Calculated properties

Sr₂HfRuO₆ (space group #127), +1% (001) biaxial strain by r²SCAN -> lattice parameter a 5.649 Å, c lattice constant 8.108 Å, mass per unit volume 7.070 g cm⁻³, mean nearest-neighbor separation 2.136 Å, shortest center-to-vertex distance in the Ru coordination polyhedron 1.999 Å, largest Ru–ligand distance in the first coordination shell 2.002 Å
Zr<sub>3</sub>Ti<sub>4</sub>N<sub>7</sub> (space group R3m, no. 160), ε_[0001] = -1.5%, uniaxial by GGA-PBE -> average Poisson strain 0.433 %
RuPtIr₄Si₆ (space group I4̄2m, No. 121) by GGA-PBEsol -> heat of formation -0.3 eV per atom
LiMgPt<sub>4</sub> (space group P-6, no. 174) by LAK -> DOS within ~0.2 eV of E<sub>F</sub> 0.426 states/eV per atom
Co<sub>3</sub>Ag (space group Pmmm, no. 47) by r²SCAN -> magnetic moment 1.4 Bohr magnetons per atom
ZrPdNi<sub>2</sub>Si<sub>4</sub> (space group Pm, no. 6) by GGA-PBE (remark: doubtful: it includes the strain energy of another functional's geometry) -> heat of formation -0.4 eV per atom
TiMo (space group Pm-3m, no. 221) by r²SCAN -> lattice parameter a 3.153 Å, mass per unit volume 7.622 g cm⁻³, mean nearest-neighbor separation 2.730 Å
SnGe<sub>2</sub>SiO<sub>8</sub> (space group Imm2, no. 44) by LDA -> effective mass of electrons 0.27 m_e
HP3-SiS<sub>2</sub>, (001) in-plane biaxial strain of -1.5% by LDA -> lattice parameter a 5.287 Å, c lattice constant 8.809 Å, mass per unit volume 2.488 g cm⁻³, mean nearest-neighbor separation 2.132 Å, shortest center-to-vertex distance in the S coordination polyhedron 2.132 Å, largest S–ligand distance in the first coordination shell 2.132 Å [experiment: unstrained SiS2 (I-42d): a = 5.42, c = 8.718 Å (X-ray diffraction); unstrained SiS2 (Ibam): density 2020 kg/m³, or 2.02 g/cm³ (298 K)]
NaCl-type BaSe by r²SCAN -> cell volume per atom 37 Å3/atom [experiment: volume 35.94 Å³/atom (diffraction)]
SnHfS<sub>2</sub>Se<sub>2</sub>, 2D sheet by WC -> vacuum work function 6.1 eV
Ni3Si (space group Pm-3m) by PW91 -> B<sub>0</sub> 234 GPa
AgIn<sub>2</sub>Sn<sub>2</sub> (space group I4mm, no. 107), (001) in-plane biaxial strain of -0.75% by PBE+D3(BJ) -> DOS within ~0.2 eV of E<sub>F</sub> 0.457 states/eV per atom, strain energy 0.524 meV atom⁻¹, average in-plane stress (tensile positive) -0.276 GPa
ZnS (space group P6<sub>3</sub>/mmc, no. 194) by PBE0 -> computed band-gap energy 2.1 eV [experiment: ZnS (phase not stated): band gap 3.8 eV (direct)]
CaFe<sub>6</sub>Bi<sub>2</sub> (space group P3m1, no. 156) by GGA-PBE -> cell volume per atom 17 Å3/atom
NbSe<sub>2</sub>, 2D sheet by RPBE -> vacuum work function 5.4 eV
WMoAl<sub>10</sub> (space group P312, no. 149), ε_[1-100] = +0.75%, uniaxial by r²SCAN -> average Poisson strain -0.135 %
NbSi<sub>6</sub>C<sub>5</sub>Ge<sub>2</sub> (space group R3m, no. 160) by rev-vdW-DF2 -> cell volume per atom 14 Å3/atom
SnSi<sub>2</sub>Ge<sub>3</sub> (space group P3m1, no. 156), ε_[0001] = +0.5%, uniaxial by GFN1-xTB (tight binding) (remark: without LO-TO splitting) -> highest phonon wavenumber at q = 0 (without LO–TO splitting) 344 cm-1
Cd<sub>2</sub>WMoO<sub>8</sub> (space group P2, no. 3), uniaxially strained by +2.4% along [001], zero transverse strain by GGA-PBEsol (remark: doubtful: the k-points may have missed a band edge, or a crossing of bands) -> effective mass of electrons 1.56 m_e
moissanite-6H (SiC) by RPBE (remark: doubtful: it includes the strain energy of another functional's geometry) -> heat of formation -0.2 eV per atom [experiment: formation enthalpy -65.2 kJ/mol (6H, 298 K)]
HfTaNb<sub>2</sub>Si<sub>8</sub> (space group Imm2, no. 44) by MACE-MPA-0 (machine-learned potential) (remark: without LO-TO splitting) -> highest phonon wavenumber at q = 0 (without LO–TO splitting) 406 cm-1
SbPbBiO<sub>6</sub> (space group P312, no. 149) by GGA-PBE -> mass per unit volume 7.364 g cm⁻³, mean nearest-neighbor separation 2.101 Å, lattice parameter a 5.521 Å, c lattice constant 5.415 Å, average distance from the Bi site to its 6 nearest neighbors 2.137 Å
In<sub>3</sub>GaSe<sub>4</sub> (space group P3m1, no. 156), ε_[1-100] = -0.75%, uniaxial by PBEsol+D3(BJ) -> direction-averaged hole mass m<sub>h</sub> (harmonic mean) 0.110 m_e